{"formula": "Hf2SnO6", "sg": "Pbcn", "xc": "an optimally tuned hybrid (PBE-based)", "tuned short-range exact-exchange mixing parameter [%]": 27.3, "Wannier spread Ω of the orbital used for tuning [Å²]": 1.01}
{"formula": "CsCuCl3", "sg": "P-3", "xc": "r2SCAN+rVV10", "magnetic moment [μ_B/atom]": 0.00}
{"formula": "YTi2Si2", "sg": "I4/mmm", "xc": "r2SCAN", "formation energy per atom [eV/atom]": -0.77}
{"formula": "ordered Zn2NI0.5Cl0.5", "sg": "P2_1", "xc": "PBE", "magnetic moment [μ_B/atom]": 0.00}
{"formula": "Li2Ni3F12", "sg": "R-3", "xc": "r2SCAN+U", "computed minimum direct band gap [eV]": 1.87}
{"formula": "BaCo2O4", "sg": "P2_1/m", "xc": "r2SCAN+U", "D_calc [g/cm³]": 6.14}
{"formula": "BaYCuTe3", "sg": "Cmcm", "xc": "r2SCAN+rVV10", "D_calc [g/cm³]": 6.03, "energy relative to competing phases [meV per atom]": -34, "atomisation energy per atom [eV/atom]": 4.52}
{"formula": "Zn3Al2CrO8", "sg": "C2/m", "xc": "r2SCAN+U", "computed minimum direct band gap [eV]": 0.59}
{"formula": "NaLi4F5", "sg": "I4/m", "xc": "r2SCAN", "elastic shear modulus [GPa]": 48.6, "elastic modulus [GPa]": 118}
{"formula": "Mn2Ni2Ga", "sg": "R-3m", "xc": "r2SCAN", "atomic volume [Å3/atom]": 12.4}
{"formula": "KLaO2", "sg": "I4_1/amd", "xc": "r2SCAN", "atomic volume [Å3/atom]": 18.1, "measured": "KLaO2 (R-3m): volume = 18.49 Å³/atom (diffraction)"}
{"formula": "Ba2UTiO6", "sg": "I4/mmm", "xc": "r2SCAN+U", "atomic volume [Å3/atom]": 15.0}
{"formula": "Mg2Cd5Te2Se5", "sg": "Imm2", "xc": "HSE06", "computed minimum direct band gap [eV]": 1.70}
{"formula": "Y2Ni3Al4Si6", "sg": "I4/mmm", "xc": "PBE", "formation energy per atom [eV/atom]": -0.51}
{"formula": "Mg3Sb2", "sg": "P-3m1", "xc": "r2SCAN+rVV10", "atomic volume [Å3/atom]": 25.9, "measured": "volume = 26.18 Å³/atom (diffraction)"}
{"formula": "cubic K2PdBr6", "xc": "PBE", "formation energy per atom [eV/atom]": -0.96}
{"formula": "Zr6FeSn2", "sg": "P-62m", "xc": "r2SCAN", "maximum local magnetic moment [μB]": 1.81, "saturation magnetization [T]": 0.00, "magnitude of the spin polarization at the Fermi level [%]": 0.0, "magnetic energy difference ΔE = E_other − EFM (lowest-energy other order) [meV per magnetic atom]": -5.7}
{"formula": "KMnOCl2", "sg": "I4/mcm", "xc": "r2SCAN+U", "D_calc [g/cm³]": 3.08}
{"formula": "FeSnTe2", "sg": "P-1", "xc": "PBE", "computed VBM–CBM gap [eV]": 0.05}
{"formula": "Na2Ni3O6", "sg": "C2/m", "xc": "r2SCAN+U", "maximum local magnetic moment [μB]": 0.97, "saturation magnetization [T]": 0.00, "magnetic energy difference ΔE = E_other − EFM (lowest-energy other order) [meV per magnetic atom]": -6}
{"formula": "Y2Co3Ga", "sg": "R-3m", "case": "non-spin-polarized", "xc": "r2SCAN", "formation energy per atom [eV/atom]": -0.13}
{"formula": "RbRaBr3", "sg": "Pnma", "xc": "HSE06", "computed minimum direct band gap [eV]": 5.05}
{"formula": "Sm2RhAu", "sg": "Fm-3m", "xc": "PBE", "D_calc [g/cm³]": 10.79, "energy relative to competing phases [meV per atom]": 43, "total density of states (TDOS) at EF [per eV per atom]": 0.68}
{"formula": "AgIO3", "sg": "Pnma", "xc": "HSE06", "computed VBM–CBM gap [eV]": 3.51, "measured": "AgIO3 (Pca21): band gap = 3.4 eV (approximate value)"}